Simulation summary

PBEsol gives Ir incorporated on the P sublattice in orthorhombic Ag₃PS₄ [Pmn2₁] (1 of 4 replaced) a calculated widest DOS gap near the Fermi level EF of 0.406 eV and a calculated energy gap between occupied and unoccupied states of 0.406 eV. Experiment gives undoped Ag3PS4 (Pmn21) an optical gap of 2.43 eV (at room temperature, by diffuse reflectance). HSE06@PBE gives a neutral native Cd interstitial in trigonal Cd₅HgS₃Se₃ [P3m1] (simulation box of 36 atoms) a calculated widest DOS gap near the Fermi level EF of 1.369 eV and a calculated energy gap between occupied and unoccupied states of 1.369 eV. HSE06 gives InGa2Al3Sb6 [Cm] a calculated widest DOS gap near the Fermi level EF of 1.041 eV and a calculated energy gap between occupied and unoccupied states of 1.041 eV. r2SCAN predicts that Cl incorporated on the O sublattice (6-fold site) in tetragonal Ba₂Lu₂O₅ [P4/mmm] (1 of 20 replaced) (remark: doubtful) has a calculated widest DOS gap near the Fermi level EF of 1.592 eV. HSE06+SOC predicts that Ti incorporated on the Ga sublattice in wurtzite GaP (1 of 18 replaced) (remark: doubtful: the k-mesh, or the interpolation on it, may be too coarse) has a calculated widest DOS gap near the Fermi level EF of 1.580 eV and a calculated energy gap between occupied and unoccupied states of 1.580 eV. In experiments on GaP (P63mc), the band gap is 2.19 eV (nanostructure, film, 10 K, photoluminescence excitation). HSE06+D3(BJ) gives γ-InSe [R3m] a calculated widest DOS gap near the Fermi level EF of 1.192 eV and a calculated energy gap between occupied and unoccupied states of 1.192 eV. In the lab, it shows a band gap of 1.29 eV (γ). HISS predicts that cubic Mg₂SiO₄ [Fd-3m] has a calculated widest DOS gap near the Fermi level EF of 8.276 eV and a calculated energy gap between occupied and unoccupied states of 8.276 eV. Experimentally, Mg2SiO4 (forsterite, Pnma) has a band gap of 8.8 eV. HSE06 gives Pb incorporated on the Cd sublattice in zincblende CdS (1 of 16 replaced) a calculated widest DOS gap near the Fermi level EF of 1.736 eV and a calculated energy gap between occupied and unoccupied states of 1.736 eV. Experiment gives undoped CdS (cubic, F-43m) a band gap of 2.41 eV. HISS gives Ti incorporated on the In sublattice (site 3 of 3) in tetragonal In₅Al₂As₇ [I-4m2] (1 of 10 replaced) (remark: doubtful) a calculated widest DOS gap near the Fermi level EF of 1.446 eV. PBEsol gives a neutral native P interstitial in monoclinic InAl₃PAs₃ [Pm] (simulation box of 32 atoms) a calculated widest DOS gap near the Fermi level EF of 0.222 eV and a calculated energy gap between occupied and unoccupied states of 0.000 eV. DD-r²SCANH gives a neutral Te-on-Se antisite defect in tetragonal Cd₄SSeTe₂ [P-4m2] (simulation box of 32 atoms) a calculated widest DOS gap near the Fermi level EF of 1.692 eV and a calculated energy gap between occupied and unoccupied states of 1.692 eV. HSE06 predicts that trigonal Ca₃Cu₂Zn₂P₄ [P-3m1] has a calculated widest DOS gap near the Fermi level EF of 0.780 eV and a calculated energy gap between occupied and unoccupied states of 0.780 eV.